## HfGe2Si3N8 (C2)
SevenNet-0 (machine-learned potential) results
B0: 160 GPa

## MoNb2CN2 (P-6m2)
DFT (LDA) results
DOS within ~0.2 eV of EF: 0.306 states/eV per atom

## double perovskite Ba2ScNbO6 (Fm-3m)
DFT-PBEsol results
unit-cell edge length a: 8.199 Å
density ρ: 6.128 g cm⁻³
average distance from each atom to its closest neighbor: 2.187 Å
measured: a = 8.234 Å (X-ray powder diffraction)

## BaAg2ZrTe4 (Cmm2), uniaxial strain ∥ [100]: +2%
HSE03 results
calculated lowest direct bandgap: 1.973 eV

## InGa5P3As3 (P3m1), under 4.5 GPa pressure
DFT-PBE results
volume: 21.9 A^3/atom

## In2GeHfO7 (Cm)
HSEsol results
calculated bandgap: 3.89 eV

## CdAgZn2 (Fm-3m)
MACE-MPA-0 (machine-learned potential) results
E_f: 0.04 eV per atom

## AlB3N4 (Pm), under +1.8% shear between [100] and [010]
GFN1-xTB (tight binding) results
remark: doubtful
direction-averaged hole mass mh (harmonic mean): 1.308 m₀

## ordered Ba0.5Sr0.5MnO3 (P-6m2), treated as non-magnetic
LDA+U results
remark: doubtful: it includes the strain energy of another functional's geometry
energy relative to the FM-initialized state: 2392 meV per Mn atom

## Sb2SeTe2, two-dimensional structure, in-plane strain: +3.6%, biaxial
DFT (LDA) results
remark: doubtful
E_vac − E_CBM: 4.90 eV

## ordered In0.5Ga0.5Se (R3m)
PBE+D4 results
remark: without LO-TO splitting
highest optical phonon frequency at Γ: 268 cm⁻¹

## GaAlSe3 (C2/m)
PBE+D3(BJ) results
remark: doubtful: it includes the strain energy of another functional's geometry
E_f: -0.63 eV per atom